Simulation summary

AlB3N4 in Pmm2 (at 2 GPa) was studied in GFN1-xTB (tight binding), where its V/N equals 10.0 Å³ per atom.

Within MACE-MPA-0+D3(BJ) (machine-learned potential), Si3CO8 in #12 is found to have a V/N of 7.9 Å³ per atom.

Within PET-OMat-S+D3(BJ) (machine-learned potential), YTaO4 in P21 (+2.4% biaxial strain in the (001) plane) is found to have a V/N of 12.2 Å³ per atom. Measurements on unstrained YTaO4 (P2/c) find a volume of 12.22 Å³/atom (diffraction).

Ru2AsS in #25 (under 15 GPa pressure) was studied in GGA-PBEsol, where its V/N equals 14.1 Å³ per atom.

In2Ga2P3Sb in Amm2 (+3% biaxial strain in the (010) plane) was studied in PBEsol+D3, where its V/N equals 25.8 Å³ per atom.

MgNbOs2C4 in #99 was studied in PET-OMat-S (machine-learned potential), where its V/N equals 12.0 Å³ per atom.

Within GGA-PBE, Pb2HfSnO6 in #25 (ε_biax = -1% in the (010) plane) is found to have a V/N of 14.2 Å³ per atom.

Within EAM (force field), Co3Ni4Cu in #156 is found to have a V/N of 11.1 Å³ per atom.